formula	symmetry	system	functional	remark	result	observed
GeTe	No. 194	-	DFT-PBEsol	-	bulk modulus 51 GPa	GeTe (R3m): bulk modulus = 49.9 GPa
Ge4Si3C	P3m1	-	GFN1-xTB (tight binding)	-	volume 20.3 Å³/atom	-
Ag2Bi2Cs3K	No. 6	-	DFT-PBE	-	calculated smallest direct gap 0.712 eV	-
AuCuSn2	No. 51	ε_[010] = +3%, uniaxial	WC	-	density of states within about 0.2 eV of the Fermi level 0.374 states/eV per atom	-
Ge2HfO8Zr	No. 82	(001) in-plane biaxial strain of +1.6%	DFT-PBEsol	-	electron effective mass 0.78 m_e	-
ReZn	No. 221	-	DFT-PBE	-	volume 14.1 Å³/atom	-
KCo4Sb12	Im-3	-	DFT-PBE	-	formation energy -0.21 eV/atom	-
O5Ta2	No. 55	-	mBJ	-	electron effective mass 0.82 m_e	-
TiPd4AlI2	Imm2	+1.2% biaxial strain in the (001) plane	PBE+D3(BJ)	-	lattice constant a 3.898 Å; lattice constant b 4.102 Å; lattice constant c 20.16 Å; density 7.772 g/cm³; mean distance to the nearest neighbour 2.643 Å; shortest distance from Pd to its first shell of neighbours 2.522 Å	-
CrFeCoNi	Pmm2	-	DFT-PBEsol	-	density of states within about 0.2 eV of the Fermi level 0.975 states/eV per atom; mean Fermi velocity 2.729 10⁵ m/s; spin polarisation near the Fermi level -3.62 %; largest spin moment on one atom 2.133 μB	-
cubic O3SrTi	No. 221	(001) in-plane biaxial strain of +1.6%	DFT-PBE	-	volume 12.5 Å³/atom	unstrained O3SrTi (Pm-3m): volume = 11.91 Å³/atom (diffraction)
PbS5Sn4	No. 139	-	DFT-r2SCAN	-	volume 25.1 Å³/atom	-
C2GeSn3	No. 119	uniaxial strain ∥ [110]: +1.5%, transverse dimensions constant	RPBE	doubtful	density of states within about 0.2 eV of the Fermi level 0.125 states/eV per atom	-
TiPtS4	P2/m	-	DFT (LDA)	-	calculated smallest direct gap 0.413 eV	-
TiSiO4	P-3m1	on the lattice of HfSiO4	PBE0	-	calculated band gap 4.73 eV	-
N4TaW3	No. 164	-	PET-OMat-S (machine-learned potential)	-	lowest optical phonon at the zone centre (negative if imaginary) 76.27 cm⁻¹	-
CdS2Zn	No. 160	-	DFT-PBE	-	volume 22.9 Å³/atom	-
graphite (C)	No. 194	-	DFT-PBEsol	doubtful: it includes the strain energy of another functional's geometry	energy relative to the R-3m (form 1) structure -1.89 meV/atom	-
GaS	-	two-dimensional (2D) nanosheet	PBE+D4	-	formation energy -0.66 eV/atom	-
KSc2AgTe4	P2/m	-	PET-MAD-S 1.6 (machine-learned potential)	-	lowest optical phonon at the zone centre (negative if imaginary) -33.65 cm⁻¹	-
hcp Ag	-	(11-20) in-plane biaxial strain of -0.75%	DFT-PBEsol	-	volume 16.6 Å³/atom	unstrained Ag (P63/mmc): volume = 17.81 Å³/atom (diffraction)
Al5GaSb6	No. 157	-	DFT-PBE	-	shear modulus (Hill average) 28.50 GPa; Young's modulus (Hill average) 71.52 GPa; elastic constant C11 90.54 GPa; elastic constant C12 31.91 GPa; elastic constant C13 22.12 GPa	-
ReVS2Se2	P-6m2	-	r²SCAN+rVV10	-	density of states within about 0.2 eV of the Fermi level 0.426 states/eV per atom; spin polarisation near the Fermi level -8.03 %; largest spin moment on one atom 0.918 μB	-
CPbSiSn	No. 156	-	rev-vdW-DF2	-	volume 21.5 Å³/atom	-